Computed values

When the (110) orthorhombic AgCu9 surface (space group Pmmm) (d_slab = 8.3 Å) is calculated with HSE06 (remark: doubtful: it includes the strain energy of another functional's geometry), the surface energy is 1.19 J/m2. We ran PBEsol on double perovskite Ca2FeOsO6 (space group P21/c) (remark: doubtful) and found that its lattice constant a is 5.318 Å, its lattice constant b is 5.511 Å and its lattice constant c is 9.274 Å. When Ca2FeOsO6 (P21/c) is measured, a = 5.393, b = 5.508 Å (on the paper's own axes).